First-principles data

In the lab, FeBO3 (R-3c) shows a volume of 8.95 Å³/atom (diffraction).
Q: What does r2SCAN+U give for iron borate [P6_3/mmc, hexagonal]?
A: The average volume per atom is 12 Å3/atom.

Q: What does DFT-r2SCAN give for Ga4RhMg [Pmma, orthorhombic]?
A: The unscreened free-carrier plasma energy ħω_p is 4.41 eV, the unscreened plasma energy (minimum over polarisation directions) is 3.74 eV, the lowest volume plasmon energy E_p is 14.84 eV, the solar absorptivity of the opaque material is 39 %, the fraction of daylight transmitted by a 10-nm-thick film is 12 % and the bandwidth of hyperbolic dispersion is 0.00 eV.